DFT results

With GFN1-xTB (tight binding), we obtain for Ga2AlPAs2 (P3m1) a volume of 22.7 Å³ per atom. With vdW-DF-C09, we obtain for CdSnMoO6 (P312) a volume of 12.7 Å³ per atom. Calculations on SnGeSi (Cm) with optB88-vdW yield a volume of 26.8 Å³ per atom. Experimentally, FeCl2 (R-3m) has a volume of 21.91 Å³/atom (diffraction). With rev-vdW-DF2, we obtain for 1T-FeCl2 (P-3m1) (started as octahedral (1T)) a volume of 20.2 Å³ per atom. Calculations on FePtNi2 (P-6m2) (+1.2% [1-100] uniaxial strain) with MACE-MPA-0 (machine-learned potential) yield a volume of 12.8 Å³ per atom. With DFT-PBE, we obtain for In3GaP4 (Cm) a volume of 25.0 Å³ per atom. As measured, unstrained Ba3SrTa2O9 (P63/mmc) has a volume of 16.34 Å³/atom (diffraction). Calculations on Ba3SrTa2O9 (P63/mmc) ((10-10) in-plane biaxial strain of -1.6%) with DFT-PBEsol yield a volume of 16.1 Å³ per atom. Calculations on MgHg2N2 (P-3m1) with PET-OMAD-S (machine-learned potential) yield a volume of 13.9 Å³ per atom. With SCAN, we obtain for ScBi2AlO6 (R3) ((0001) in-plane biaxial strain of +2%) a volume of 12.7 Å³ per atom. Calculations on BaSrHfTiO6 (Pmmm) (-2% [001] uniaxial strain) with AM05+U yield a volume of 13.2 Å³ per atom. Experiment gives KBe2BO3F2 (R32) a volume of 11.78 Å³/atom (diffraction). With DFT-PBE, we obtain for KBBF (KBe2BO3F2) (R32) a volume of 12.4 Å³ per atom. With vdW-DF, we obtain for Sr2CuO4 (I4/mmm) a volume of 14.1 Å³ per atom. With rev-vdW-DF2, we obtain for Mo4S3Se4Te (P3m1) a volume of 20.0 Å³ per atom. Calculations on K2CuMnF6 (Fm-3m) with DFT-PBEsol yield a volume of 13.5 Å³ per atom. Calculations on Al3As2Sb (P2/m) with PET-MAD-S 1.6 (machine-learned potential) yield a volume of 20.1 Å³ per atom. As measured, Zr5Si3 (P63/mcm) has a volume of 18.71 Å³/atom (diffraction). Calculations on Zr5Si3 (I4/mcm) with DFT-PBE yield a volume of 19.2 Å³ per atom.